Computed values

Q: What does LDA give for HfU3N4 [Pm-3m, cubic]?
A: The net magnetic moment is 0.26 μB/atom.

Q: What does HISS give for a nanosheet of Co2TeO3Cl2 [P2_1/m, monoclinic] (2-layer)?
A: The net magnetic moment is 0.75 μB/atom.

Q: What does PBEsol+SOC give for Gd2CCl [R-3m, rhombohedral]?
A: The net magnetic moment is 3.52 μB/atom.

Q: What does r2SCAN give for Cr8Co [I4/mmm]?
A: The net magnetic moment is 0.36 μB/atom.

Task: estimate the PBEsol+SOC result for CeSbTe(101) surface [P4/nmm, tetragonal] (7.8 Å slab).
Answer: net magnetic moment 0.24 μB/atom

Q: What does PBEsol give for TiPd3Zn2(101) surface [P4/mmm, tetragonal] (11.0 Å slab)?
A: The net magnetic moment is 0.09 μB/atom.

Q: What does HSE06 give for the (001) surface of WCo8 [I4/mmm] (3.5 Å film)?
A: The net magnetic moment is 1.77 μB/atom.

Q: What does PBEsol+SOC give for SmVO3(001) surface [Pnma, orthorhombic] (5.4 Å slab)?
A: The net magnetic moment is 1.39 μB/atom.

Task: estimate the r2SCAN result for a (010)-oriented slab of Ti5TaCo6 (~12 Å thick ({110} of the parent cubic lattice)) (remark: doubtful).
Answer: net magnetic moment 0.31 μB/atom

Q: What does HSE06 give for MnAu3 [P63/mmc] (remark: not the ground state)?
A: The net magnetic moment is 1.15 μB/atom.

Q: What does PBEsol give for the (110) surface of MnFe2Ge [Fm-3m] (7.9 Å film) (remark: doubtful)?
A: The net magnetic moment is 0.39 μB/atom.

Task: estimate the LDA result for FeSN [Pmn21].
Answer: net magnetic moment 0.27 μB/atom

Task: estimate the r2SCAN+rVV10 result for HfNi6Zn [P-6m2, hexagonal].
Answer: net magnetic moment 0.11 μB/atom

Q: What does r2SCAN give for MgSnCoF6 [P312]?
A: The net magnetic moment is 0.33 μB/atom.

As measured, La2MnNiO6 (P21/c) has a saturation moment per atom of 0.425 μB (B-site ordered monoclinic double perovskite, ceramic, 10 K, SQUID-VSM magnetometry).
Q: What does HSE06 give for La2MnNiO6 [P2_1/c, monoclinic]?
A: The net magnetic moment is 0.50 μB/atom.

Task: estimate the HSE12s result for a (10-10)-oriented slab of Sc2Co3Al (ca. 9 Å thick, in the ordered crystal's own setting, outermost Co sites occupied by Ni).
Answer: net magnetic moment 0.63 μB/atom